formula  symmetry  system  functional  remark  average electron effective mass [mₑ]  experiment
tetragonal potassium bromoplatinite  P4/mmm, #123  -  PBEsol  -  0.68  -
monoclinic In2Ga2Se3Te  Cm, #8  -  PBE+D3(BJ)  -  0.07  -
Ga3AlP4  Amm2  -2% biaxial strain in the (001) plane  PBE  -  0.40  -
triclinic Hf3ZrO8  P1, #1  (001) biaxial strain, ε = +1.5%  r2SCAN  -  2.24  -
PbZnS2  P-6m2  -  rev-vdW-DF2  -  0.22  -
orthorhombic HfSnO4  Pmma, #51  (100) biaxial strain, ε_∥ = -4.5%, ε_⊥ = 0  PBEsol  -  0.76  -
monoclinic MgZnO2  Cm, #8  -  PBEsol  -  0.26  -
cubic caesium calcium hydride  Pm-3m, #221  (111) biaxial strain, ε = +1%  PBEsol  -  0.43  -
gallium monotelluride  -  two-dimensional crystal, +2.4% equibiaxial in-plane strain  PBE  -  0.12  -
rhombohedral NiZnTi2O6  R3, #146  -  WC  doubtful  2.82  -
pyrite-type magnesium ditelluride  Pa-3, #205  (111) biaxial strain, ε = +1.5%  PBEsol  -  0.44  -
rhombohedral SrFe2HfO6  R3, #146  (0001) biaxial strain, ε = +3%  PBE  doubtful  3.98  -
trigonal Mg3Zn5O8  P3m1, #156  (11-20) biaxial strain, ε_∥ = +2%, ε_⊥ = 0  PBE+D3(BJ)  -  0.25  -
WZ indium monophosphide  -  -  r2SCAN  -  0.08  InP (P63mc): electron mass 0.078 m_e (nanostructure, along c, magneto-photoluminescence up to 29 T)
cubic indium digermanate  -  -  revPBE  -  0.20  -
Sc4InN5  R-3m  -1% biaxial strain in the (0001) plane  PBE  -  0.37  -
orthorhombic tantalum(V) oxide  Cmmm, #65  (001) biaxial strain, ε_∥ = +1.6%, ε_⊥ = 0  LDA  doubtful  0.39  -
orthorhombic YGa4N5  Immm, #71  -  PBE  -  0.38  -
rhombohedral GeSi7  R3m, #160  uniaxial strain ε = +3% along [0001]  PBE  -  0.28  -
AgTaO3  Pm-3m  -3% biaxial strain in the (001) plane  PBEsol  -  0.32  -
Pb2ZrTiO6  P4/mmm  -  SCAN  doubtful  0.81  -
orthorhombic W3MoO12  Pmm2, #25  (001) biaxial strain, ε = +0.75%  PBE  doubtful  0.24  -
Bi5Sb3Se12  Pm  +1.8% shear strain between [100] and [010]  PBE+D3(BJ)  doubtful: the k-points may have missed a band edge, or a crossing of bands  0.60  -
rhombohedral arsenous iodide  R-3, #148  uniaxial strain ε = -1% along [1-100]  rev-vdW-DF2  -  0.45  -